Computed values

CrIrSi2 (P2_1/m) by r2SCAN => cell volume per atom 13.7 A^3/atom
Li7O2 (P21/m) by r2SCAN => formation energy from the elements -1.24 eV per atom
CrGe (P213), (100) surface by r2SCAN => work function φ 4.31 eV
TiMoSi2 (Pmc21) by r2SCAN => volumetric mass density 5.82 g/cm³, energy relative to competing phases 73 meV/atom, cohesion energy 5.49 eV per atom, N(E_F) 0.31 per eV per atom
CrTa19Nb4S16 (Pm) by r²SCAN+rVV10 => magnetization M 0.00 μ_B/atom
Sr3Si2O7 (I4/mmm) by r2SCAN => K_0 167 GPa
Mn3Si2O10 (Pnnm) by r²SCAN+U => energy lowering from the most stable collinear to a spiral spin structure 0.9 meV per magnetic atom, spin-spiral twist rate q 303 ° per nm, real-space periodicity of the spiral magnetic order 12 Å, canting angle from collinear alignment of the spin spiral's closest spins that rotate relative to each other 84 °
Cs3GeTeS3 (C2/m) by r2SCAN => formation energy from the elements -1.09 eV per atom
HfZr2C (P-31m) by r2SCAN => volumetric mass density 8.38 g/cm³, energy relative to competing phases 35 meV/atom, cohesion energy 6.88 eV per atom, N(E_F) 0.54 per eV per atom
Fe2O3 (P4122) by r²SCAN+U => cell volume per atom 10.9 A^3/atom; vs lab value: Fe2O3 (R-3c): volume = 10.06 Å³/atom (diffraction)
Ca3Ga3As4 (C2/m) by r2SCAN => volumetric mass density 4.36 g/cm³, energy relative to competing phases 65 meV/atom, cohesion energy 3.51 eV per atom
Li4Cu5O10 (C2/m) by r2SCAN => K_0 81 GPa
Fe(BF4)F (C2/c) by r²SCAN+U => formation energy from the elements -2.85 eV per atom
V2P (Amm2) by r2SCAN => K_0 218 GPa
EuNi3N3 (Pmm2) by r2SCAN => volumetric mass density 5.61 g/cm³, energy relative to competing phases 54 meV/atom, cohesion energy 4.66 eV per atom, N(E_F) 0.67 per eV per atom
AgGeF3 (P1) by r2SCAN => magnetization M 0.00 μ_B/atom
Ag2ZrTiN2S2 (Pm) by r²SCANh => calculated E_g^dir 1.76 eV, calculated band gap including spin-orbit coupling 1.71 eV, volumetric mass density 5.72 g/cm³, energy relative to competing phases 56 meV/atom
Ti4Mn2O (Fd-3m), NM calculation by r2SCAN => K_0 197 GPa
CrSi2N4 (Fd-3m) by r2SCAN => G 167.6 GPa, E-modulus 421 GPa
Ca3Zr4As3 (P4/nbm) by r2SCAN (remark: the magnetic order is undecided) => maximum local moment m_max 0.05 Bohr magnetons, magnetization 0.02 T, modulus of the electron spin polarization P(E_F) 4 %
AgMn2AlTe4 (I-4) by r²SCAN+rVV10 => G 14 GPa, E-modulus 38 GPa
Fr5Sr3PtBi3 (Pmn2_1) by r²SCAN+rVV10 => cell volume per atom 45.2 A^3/atom
Ni2InGaO5 (P-1) by r²SCAN+U => cell volume per atom 10.8 A^3/atom
CuSc2TaN4 (P2_1/c) by r2SCAN => cell volume per atom 12.0 A^3/atom